Simulation summary

## hexagonal K3Bi [P63/mmc], at 2 GPa
HSE06@PBE results
calculated electronic band gap: 0.8 eV

## Cd₂Hg₂SSe₃ [R3m]
mBJ results
calculated electronic band gap: 0.7 eV

## Ca5MgTe5S [Cm]
SCAN results
calculated electronic band gap: 2.0 eV

## Y₄Co₄Ga [C2/m]
HSE03 results
remark: doubtful: it relaxed to a cell whose proportions differ from the given one's by over 8%
calculated electronic band gap: 0.0 eV

## delafossite AgAlO₂ [R3̄m]
hybrid DFT (HSE06) results
calculated electronic band gap: 2.8 eV
measured: band gap 3.2 eV (3-layer polytype, powder, diffuse reflectance)

## Mg₂Al₂Se₅ [P3̄m1], at 3 GPa
HSE06+D3 results
calculated electronic band gap: 2.3 eV

## Sc2Ti2CdSb [I4mm]
BLYP results
calculated electronic band gap: 0.0 eV

## Rh₃NiGa₂ [P3̄m1], -2% uniaxial strain along [1-100]
DFT (r2SCAN) results
calculated electronic band gap: 0.0 eV

## Mn₃Pb [P4mm]
DFT (PBEsol) results
calculated electronic band gap: 0.0 eV

## Pb₂Zr₃O₈ [C2/m]
mBEEF results
calculated electronic band gap: 3.6 eV

## La₄Ni₄Ge₂AsP [Imm2], +2.4% uniaxial strain along [010]
vdW-DF3-opt1 results
calculated electronic band gap: 0.0 eV

## GeBi₂Te₄ [R3̄m]
hybrid DFT (HSE06) results
calculated electronic band gap: 1.0 eV
measured: band gap 0.18 eV

## CCl₂F₂ [Fdd2], at 3 GPa
B1WC results
calculated electronic band gap: 7.3 eV

## Mg₄N₂Se [Cmcm]
DFT (PBEsol) results
calculated electronic band gap: 0.9 eV

## Hf4TiS5Se5 [P3m1]
EV93 results
remark: doubtful: the gap is so narrow that the bands may be crossed or inverted
calculated electronic band gap: 0.1 eV

## Ag₄AlGa₃Te₈ [P1]
hybrid DFT (HSE06) results
calculated electronic band gap: 1.3 eV

## TaCo₂ [Fd3̄m]
WC results
calculated electronic band gap: 0.0 eV

## SrMg2Au2Pb2 [R-3m]
rSCAN results
calculated electronic band gap: 0.0 eV

## SiS2 [P21/c], on the lattice of GeS2
r²SCAN+rVV10 results
calculated electronic band gap: 3.2 eV

## TiSnPtS₆ [P3m1], on the lattice of ZrSnPtS6
MS0 results
calculated electronic band gap: 0.6 eV

## Kr [P6₃/mmc]
DD-r²SCANH results
calculated electronic band gap: 12.1 eV
measured: Kr (Fm-3m): band gap 11.59 eV

## TiMoNiCo₅ [Pmm2]
DFT (PBEsol) results
calculated electronic band gap: 0.0 eV

## CH6F6N3As [R-3m], at 6 GPa
B3LYP results
calculated electronic band gap: 4.9 eV

## Sn₂S₃Se [P1̄], -3.6% biaxial strain in the (001) plane, other dimensions held
mBJ results
calculated electronic band gap: 1.2 eV

## Cu₂GaInO₄ [P3̄m1]
GW (G0W0@PBE) results
calculated electronic band gap: 1.6 eV

## La₂CuO₄ [I4/mmm], on the lattice of Gd2CuO4
hybrid DFT (HSE06) results
calculated electronic band gap: 0.0 eV

## Ca₃Fe₂O₅Br₂ [I4/mmm]
DFT (r2SCAN) results
calculated electronic band gap: 0.0 eV

## YGaSiGe [P4/mmm]
hybrid DFT (HSE06) results
calculated electronic band gap: 0.0 eV

## Zr₈NiPdGa₂ [P422]
AM05 results
calculated electronic band gap: 0.0 eV

## BaSrY₂O₅ [P1̄], P-1 order with 100% unlike pairs
M06 results
calculated electronic band gap: 5.2 eV

## Ti₆CuRhPt₄ [Cmmm]
hybrid DFT (HSE06) results
calculated electronic band gap: 0.0 eV

## TiNi2Ga [P4/mmm]
HSEsol results
calculated electronic band gap: 0.0 eV